{"compound": "sudburyite (palladium antimonide)", "space_group": "P6_3/mmc, #194", "system": "(11-20) surface plane, 8.2 Å slab", "method": "DFT (PBEsol)", "calculated band gap [eV]": 0.00, "measured": "bulk PdSb (B8_1, P63/mmc): band gap = 0 eV (a metal, no gap)"}
{"compound": "Al2CS", "space_group": "R3m, #160", "system": "(11-20) surface plane, 6.9 Å slab", "method": "DFT (PBE)", "electron affinity [eV]": 3.71}
{"compound": "cadmium tin arsenide (CdSnAs2)", "space_group": "R-3m, #166", "system": "(11-20) surface plane, 6.0 Å slab", "method": "r2SCAN meta-GGA", "density of states within about 0.2 eV of the Fermi level [states/eV per atom]": 0.792}
{"compound": "cubic sodium thiophosphate", "system": "(001) surface plane, 17.3 Å slab", "method": "HSE06@PBE", "calculated band gap [eV]": 3.45, "measured": "bulk Na3PS4 (P-421c): band gap = 4.05 eV (powder, UV-vis diffuse reflectance)"}
{"compound": "InGa2Al3P6", "space_group": "P31m", "system": "neutral Al vacancy, 36-atom cell", "method": "WC", "net spin moment of the cell [μB]": 1.074, "largest spin moment on one atom [μB]": 0.128}
{"compound": "platinum disulfide (PtS2)", "space_group": "P-3m1, #164", "system": "sheet, 2-layer-thick film", "method": "HSE03", "calculated smallest direct gap [eV]": 1.733}
{"compound": "InTe", "space_group": "P63/mmc", "system": "sheet, 3 layers", "method": "PBE+D3", "ionization potential [eV]": 4.92}
{"compound": "wurtzite AlN", "space_group": "P63mc", "system": "(10-10) surface, 10.8 Å film", "method": "HSE06+D3(BJ)", "electron affinity [eV]": 2.64, "measured": "AlN (wurtzite, P63mc): electron affinity = 1.9 eV (298 K)"}